Calculated properties

CuAu-I-type PtMn, ε = +1.6% along [001], all other strain components zero | r²SCAN (remark: doubtful: the run may have ended in a false, metastable or unconverged electronic or spin state) | density of states N(E) averaged over approximately E_F ± 0.4 eV: 0.348 states/eV per atom | largest normal-mode wavenumber at the simulation cell's Brillouin-zone center: 214.3 cm⁻¹ | largest on-site spin moment: 4.138 μB; vs expt.: unstrained PtMn (P4/mmm): ordered moment = 4.3 μB (for Mn, at room temperature)
tetragonal TaNb2Mo2Rh in I4mm, #107, at a pressure of 4 GPa | PBEsol | density of states N(E) averaged over approximately E_F ± 0.4 eV: 0.689 states/eV per atom
trigonal Ba3Sc2ZrO9 in P-3m1, #164, +1.5% (11-20) biaxial strain | HSEsol+SOC | density of states N(E) averaged over approximately E_F ± 0.4 eV: 0.555 states/eV per atom | strain energy per atom: 5.032 meV atom⁻¹ | average in-plane normal stress (+ tensile, − compressive): 3.639 GPa
cubic VGe in P2_13, #198 | LDA | density of states N(E) averaged over approximately E_F ± 0.4 eV: 0.674 states/eV per atom
Mg2InHf3Ir6 in Immm | LDA | density of states N(E) averaged over approximately E_F ± 0.4 eV: 0.275 states/eV per atom
Ca3NbSn2O9 in P-3m1 | HISS (remark: doubtful: the run may have ended in a false, metastable or unconverged electronic or spin state) | density of states N(E) averaged over approximately E_F ± 0.4 eV: 0.164 states/eV per atom
tetragonal Ca6MgCd3In2 in I4mm, #107 | HSE06 | density of states N(E) averaged over approximately E_F ± 0.4 eV: 0.504 states/eV per atom
orthorhombic CaCdGa3 in F222, #22 | PBEsol | density of states N(E) averaged over approximately E_F ± 0.4 eV: 0.236 states/eV per atom
Sn2Pb3Si3 in Amm2 | HISS | density of states N(E) averaged over approximately E_F ± 0.4 eV: 0.072 states/eV per atom
tetragonal Pt8B3C in P4/mmm, #123 | r²SCAN | density of states N(E) averaged over approximately E_F ± 0.4 eV: 0.312 states/eV per atom
monoclinic SnPt3Te8 in C2/m, #12 | rVV10 | density of states N(E) averaged over approximately E_F ± 0.4 eV: 0.417 states/eV per atom | shear modulus (VRH average): 22.82 GPa | Young's modulus (Voigt–Reuss–Hill average): 59.32 GPa | Poisson's ratio (Hill): 0.299
Sn2PbSi in I-42d | LDA | density of states N(E) averaged over approximately E_F ± 0.4 eV: 0.134 states/eV per atom